First-principles data

* Au3Mn4RhSb4 in P-43m: LAK density of states within about 0.4 eV of the Fermi level 0.205 states/eV per atom, largest spin moment on one atom 4.324 μB, energy of mixing from MnRhSb and MnAuSb in the F-43m structure -56.19 meV/atom
* NbRu2Ta2W in Cmmm, Nb_Ru^{×} center, 24-atom cell: HSE density of states within about 0.4 eV of the Fermi level 0.291 states/eV per atom
* TeI4 in P-1, S substituting for I (1-fold site), 1 in 24: rVV10 substitution energy 1.48 eV
* Co3Si (010) in Cmcm, 11.0 Å film: HSE (remark: doubtful: the cells may be in different spin or electronic states, so their differences needn't come from the stated change) net moment 1.23 μB/atom
* IrGaAl4 in Fddd, Fe substituting for Ir, 1 in 4: N12 substitution energy 1.78 eV
* AlGaPd (100) in I4mm, 6.7 Å film: GGA-PBEsol surface energy 1.28 J/m2
* Br2OSr2 in Ibam, N_O center, 1 in 6: r²SCAN net spin moment of the cell 1 μB
* AuIn3Mg12 in P4/mmm, Pb_In center (site 1 of 2), 1 in 6: HSE substitution energy 0.02 eV
* HKSe3 in P-1, F_i^{×} center, 30-atom cell: HSE calculated widest gap near the Fermi level 1.590 eV, calculated gap between filled and empty levels 0.000 eV
* Fe2Ir (001) in Cmcm, 10.1 Å film: HSE (remark: not the ground state) net moment 2.32 μB/atom
* Mo2N4TaW in P-3m1: r2SCAN+D3(BJ) density of states within about 0.4 eV of the Fermi level 0.346 states/eV per atom
* Ba2N4TiZr in P4mm, Va_Ba^{×} center (14-fold site), 32-atom cell: GGA-PBEsol (remark: doubtful) net spin moment of the cell 0.194 μB, largest spin moment on one atom 0.026 μB
* Al2InN3 (010) in Cc, 4.9 Å film: r2SCAN+D3(BJ) electron affinity 3.82 eV
* Au4Si3Sr2Zn in P-4m2, Va_Sr^{×} center, 30-atom cell: r²SCAN density of states within about 0.4 eV of the Fermi level 0.371 states/eV per atom
* AlCu3Nb2 in P63/mmc, Hf_Nb center, 1 in 12: HSE density of states within about 0.4 eV of the Fermi level 0.520 states/eV per atom, spin polarisation near the Fermi level -32.84 %, net spin moment of the cell 10.82 μB, largest spin moment on one atom 1.335 μB
* CsCuBr3 in C2221: B3LYP calculated widest gap near the Fermi level 3.229 eV, calculated gap between filled and empty levels 1.107 eV; vs lab value: band gap 1.8 eV (orthorhombic, face-sharing octahedral dimers, powder, 300 K, diffuse reflectance UV-Vis)
* Ba3SSe2 in C2/c: HSE lattice constant a 8.037 Å, lattice constant b 13.92 Å, lattice constant c 8.032 Å
* BaCu2In in R-3m, (11-20) surface, 6.7 Å film: HSE work function 3.07 eV
* YRuSi in P4/nmm, (100) surface, 14.6 Å film: PET-OMAD-S (machine-learned potential) surface energy 1.74 J/m2
* Pt2Ni2GeSi in P4mm: r²SCAN lattice constant a 3.593 Å, lattice constant c 6.093 Å
* Ag2O3 (silver(III) oxide) in Fdd2, Se_Ag center, 25% Se: r2SCAN+D4 (remark: doubtful: the result may have an error that comes from the set-up or the analysis) calculated widest gap near the Fermi level 1.645 eV
* Pb2SnTe4Zn in P4/mmm: vdW-DF-cx calculated band gap 0.00 eV
* indium vanadate-I, Hg_In center (site 1 of 2), 1 in 4: HSE (remark: doubtful: the k-mesh, or the interpolation on it, may be too coarse) calculated gap between filled and empty levels 0.000 eV
* CrO4W (010) in Cmmm, 13.4 Å film: HSE (remark: not the ground state) calculated band gap 0.00 eV
* FeMnNiPd in Cm, Va_Pd^{×} center, 32-atom cell: GGA-PBEsol mean outward shift of the defect site's first shell of neighbours -0.043 Å, largest shift of a host atom 0.069 Å
* PdNi3 in R-3m, (11-20) surface, 7.7 Å film: vdW-DF2 net moment 0.57 μB/atom
* Ag3Al4Zn4 (100) in P-1, 4.7 Å film: HSEsol (remark: doubtful: it includes the strain energy of another functional's geometry) surface energy 1.06 J/m2
* HfSe3TeZr in P-3m1, Br_Se center (site 1 of 3), 1 in 18: HISS density of states within about 0.4 eV of the Fermi level 0.193 states/eV per atom
* HfN5Ti5 in P-1, O_N center (site 1 of 3), 1 in 15: GAM substitution energy -1.85 eV
* BS4SrY in P21/m, S_B^{×} center, 28-atom cell, from the pure elements: HSE (remark: doubtful: it includes the strain energy of another functional's geometry) defect formation energy 4.19 eV
* Ag8Cu in P-3m1, neutral Cu interstitial, 36-atom cell: HISS density of states within about 0.4 eV of the Fermi level 0.223 states/eV per atom
* AlGaP2 in C2, Mg_Al center (site 2 of 4), 1 in 8: r2SCAN+rVV10 (remark: doubtful) net spin moment of the cell 0.128 μB, largest spin moment on one atom 0.032 μB